At the TPSS level, intermetallic MgRhCu2 [I4/mmm] shows an electronic density of states near the Fermi level (within about 0.2 eV) of 0.553 states/eV per atom and a Fermi-surface average of v_F of 4.294 10⁵ m/s.
At the DFT (r2SCAN) level, wurtzite BN (remark: without LO-TO splitting) shows a top zone-centre optical mode of 1143 1/cm. Experiment gives BN (hexagonal, AA' stacking, P63/mmc) a highest zone-centre phonon of 1366 cm⁻¹ (Raman spectroscopy).
At the SevenNet-l3i5 (machine-learned potential) level, intermetallic Ta2Mo [P-3m1] shows a lowest zone-center optical phonon frequency (negative if imaginary) of 97.36 1/cm.
At the G0W0+BSE level, GaAl4N5 [Immm] shows a refractive index at λ = 589 nm from the Bethe–Salpeter equation of 2.329.